First-principles data

When AlB2-type TiB2 (-1% (0001) biaxial strain) is calculated with DFT-PBEsol, the bulk resistivity at room temperature is 6 μΩ-cm. When unstrained TiB2 (P6/mmm) is measured, the resistivity is 6.6 μΩ cm (single crystal, 298 K).
We ran DFT-PBEsol on TaTiMo2 [Cmm2] and found that its bulk resistivity at room temperature is 23 μΩ-cm.
We ran DFT-r2SCAN on Nb and found that its bulk resistivity at room temperature is 19 μΩ-cm. Experimentally, Nb (Im-3m) has a resistivity of 13 μΩ cm (291 K).
We ran DFT-PBEsol on Sc2Al [P63/mmc, No. 194] (remark: doubtful) and found that its bulk resistivity at room temperature is 79 μΩ-cm.
We ran DFT-PBEsol on Ti [P6/mmm, No. 191] (-1.5% (0001) biaxial strain, out-of-plane dimension fixed) and found that its bulk resistivity at room temperature is 42 μΩ-cm. Experiment gives unstrained Ti (P63/mmc) a resistivity of 39 μΩ cm (polycrystal, 273 K, handbook value).
We ran DFT-r2SCAN on Li2AlZn [F-43m] (1 + 1 superlattice) and found that its bulk resistivity at room temperature is 6 μΩ-cm.
We ran DFT-PBEsol on rocksalt HfC [Fm-3m, No. 225] (+0.5% (110) biaxial strain) and found that its bulk resistivity at room temperature is 14 μΩ-cm. As measured, unstrained HfC (Fm-3m) has a resistivity of 37 μΩ cm (295 K, handbook value).
When Nb2SC MAX phase is calculated with DFT-PBEsol, the bulk resistivity at room temperature is 28 μΩ-cm.
We ran DFT-PBEsol on Cu (-1.6% (001) biaxial strain) and found that its bulk resistivity at room temperature is 2 μΩ-cm. In the lab, unstrained Cu (Fm-3m) shows a resistivity of 1.673 μΩ cm (DC).
We ran DFT-PBEsol on Au and found that its bulk resistivity at room temperature is 2 μΩ-cm. Experiment gives it a resistivity of 2.21 μΩ cm (at 293 K).
When AlB2-type YB2 (-1% [11-20] uniaxial strain) is calculated with DFT-PBEsol, the bulk resistivity at room temperature is 13 μΩ-cm. As measured, unstrained YB2 (P6/mmm) has a resistivity of 39 μΩ cm (300 K).
We ran DFT-PBEsol on TiMo2 [I4/mmm, No. 139] (cell parameters taken from WMo2) and found that its bulk resistivity at room temperature is 9 μΩ-cm.
We ran DFT-PBEsol on InAuPdCu [P3m1] (on the lattice of InAuPdSn) and found that its bulk resistivity at room temperature is 16 μΩ-cm.
We ran DFT-r2SCAN on NaCl-type YAs (remark: doubtful) and found that its bulk resistivity at room temperature is 35 μΩ-cm.
We ran DFT-PBEsol on CaF2-type PtAl2 (at p = 1.5 GPa) and found that its bulk resistivity at room temperature is 7 μΩ-cm.
When rocksalt ZrC (+3% (001) biaxial strain, out-of-plane dimension fixed) is calculated with DFT-r2SCAN, the bulk resistivity at room temperature is 25 μΩ-cm. In the lab, unstrained ZrC (cubic, Fm-3m) shows a resistivity of 70 μΩ cm.
When CsCl-type ScAg (at p = 2.5 GPa) is calculated with DFT-r2SCAN, the bulk resistivity at room temperature is 18 μΩ-cm.
When BaZn [Pm-3m] (on the lattice of BaCd) is calculated with DFT-PBEsol, the bulk resistivity at room temperature is 31 μΩ-cm.